First-principles data

Calculations on trigonal Cd<sub>2</sub>Zn<sub>4</sub>S<sub>3</sub>Se<sub>3</sub> (P3m1) with PET-MAD-S 1.6 (machine-learned potential) (remark: without LO-TO splitting) yield a top optical phonon of 322 cm-1. With r²SCAN, we obtain for ZnTe (F-43m) (remark: without LO-TO splitting) a top optical phonon of 176 cm-1. In the lab, it shows a highest zone-centre phonon of 176.8 cm⁻¹ (inelastic neutron scattering at room temperature). Calculations on cubic intermetallic HfFe<sub>4</sub>Pd (F-43m) ([110]–[001] shear strain: +6.75%) with MACE-MPA-0 (machine-learned potential) (remark: without LO-TO splitting) yield a top optical phonon of 261 cm-1. With HSE06, we obtain for tetragonal intermetallic V<sub>2</sub>CuGa (P4/mmm) (remark: without LO-TO splitting) a top optical phonon of 298 cm-1. With PET-OMat-S+D3(BJ) (machine-learned potential), we obtain for cubic Ba<sub>2</sub>ZrPdO<sub>6</sub> (barium zirconium palladium oxide) (Fm-3m) (remark: without LO-TO splitting) a top optical phonon of 718 cm-1. With GGA-PBEsol, we obtain for C40 chromium disilicide (P6<sub>2</sub>22) (remark: without LO-TO splitting) a top optical phonon of 483 cm-1. When CrSi2 (P6222) is measured, the highest zone-centre phonon is 456 cm⁻¹ (single crystal, 295 K, circularly polarised Raman). Calculations on hexagonal intermetallic La<sub>2</sub>Ag<sub>6</sub>AlGa<sub>3</sub> (P-6m2) with PET-OMat-S (machine-learned potential) (remark: without LO-TO splitting) yield a top optical phonon of 262 cm-1. With GGA-PBEsol, we obtain for CaIn2PbBr6 (R3) (+1.5% uniaxial strain along [0001]) (remark: without LO-TO splitting) a top optical phonon of 178 cm-1. Calculations on trigonal MgTlAsCl<sub>6</sub> (P312) with GGA-PBEsol (remark: without LO-TO splitting) yield a top optical phonon of 304 cm-1. With HSE06, we obtain for trigonal intermetallic Mo<sub>4</sub>W<sub>5</sub> (P-3m1) (remark: without LO-TO splitting) a top optical phonon of 262 cm-1. With HSE06, we obtain for tetragonal intermetallic Ti<sub>2</sub>AgZn (I4/mmm) (remark: without LO-TO splitting) a top optical phonon of 271 cm-1. Calculations on ScNbP2 (R-3m) (on the lattice of ScZrP2) with HSE06 (remark: without LO-TO splitting) yield a top optical phonon of 344 cm-1. Calculations on trigonal LiSrZnF<sub>6</sub> (lithium strontium zinc fluoride) (P312) with HISS (remark: without LO-TO splitting) yield a top optical phonon of 451 cm-1. With GGA-PBEsol, we obtain for orthorhombic RbKAu<sub>2</sub>SeS (Amm2) (+1% (001) biaxial strain) (remark: without LO-TO splitting) a top optical phonon of 327 cm-1. Calculations on TeS2 (R-3m) (-3% biaxial strain in the (0001) plane, other dimensions held) with PET-OMAD-S+D3(BJ) (machine-learned potential) (remark: doubtful: it relaxed to a cell whose proportions differ from the given one's by over 8%; without LO-TO splitting) yield a top optical phonon of 325 cm-1. Calculations on orthorhombic TaSi<sub>2</sub>CGe<sub>2</sub> (Imm2) with r²SCAN (remark: without LO-TO splitting) yield a top optical phonon of 817 cm-1. Calculations on MgPt2In (Pmm2) with BEEF-vdW (remark: without LO-TO splitting) yield a top optical phonon of 229 cm-1. With r²SCAN+D4, we obtain for trigonal In<sub>2</sub>Al<sub>4</sub>P<sub>3</sub>As<sub>3</sub> (P3m1) (constrained to the Ga<sub>2</sub>Al<sub>4</sub>P<sub>3</sub>As<sub>3</sub> lattice) (remark: without LO-TO splitting) a top optical phonon of 503 cm-1. Calculations on Cu3Au-type Pt<sub>3</sub>Sn with optB88-vdW (remark: without LO-TO splitting) yield a top optical phonon of 162 cm-1. With HSE06, we obtain for cubic intermetallic ScLiZnAl (F-43m) (remark: without LO-TO splitting) a top optical phonon of 406 cm-1. Calculations on tetragonal intermetallic LaZr<sub>2</sub>Ir<sub>2</sub> (I4/mmm) (2 GPa) with GGA-PBEsol (remark: without LO-TO splitting) yield a top optical phonon of 236 cm-1. Calculations on LiAlO2 (Pna21) with MACE-MPA-0 (machine-learned potential) (remark: without LO-TO splitting) yield a top optical phonon of 787 cm-1. With r²SCAN, we obtain for Ir2Si (P-62m) (remark: without LO-TO splitting) a top optical phonon of 449 cm-1. With GGA-PBEsol, we obtain for monoclinic CsRbTl<sub>2</sub>Hg<sub>2</sub>S<sub>4</sub> (P2) (+0.5% (001) biaxial strain) (remark: without LO-TO splitting) a top optical phonon of 352 cm-1. With GGA-PBEsol, we obtain for Cu3TaS3Te (R3m) (remark: without LO-TO splitting) a top optical phonon of 411 cm-1. With r²SCAN, we obtain for Ga5AlN2P4 (P3m1) (-0.8% biaxial strain in the (11-20) plane) (remark: without LO-TO splitting) a top optical phonon of 648 cm-1. Calculations on rhombohedral BaHfAs<sub>2</sub> (barium hafnium arsenide) (R-3m) with HSE06 (remark: without LO-TO splitting) yield a top optical phonon of 197 cm-1. Calculations on Sr2MgSe3 (P-3m1) with PET-OMat-S (machine-learned potential) (remark: without LO-TO splitting) yield a top optical phonon of 250 cm-1. Calculations on Al7P3AsSb3 (R3m) with PET-MAD-S 1.6+D3(BJ) (machine-learned potential) (remark: without LO-TO splitting) yield a top optical phonon of 451 cm-1. Calculations on trigonal Zn<sub>4</sub>SSe<sub>3</sub> (P3m1) with HSE06 (remark: without LO-TO splitting) yield a top optical phonon of 314 cm-1. With r²SCAN, we obtain for CdSnSb2 (I-42d) (-2.4% biaxial strain in the (100) plane) (remark: without LO-TO splitting) a top optical phonon of 185 cm-1. Calculations on YTi2InC (P4/mmm) with SOGGA (remark: without LO-TO splitting) yield a top optical phonon of 613 cm-1.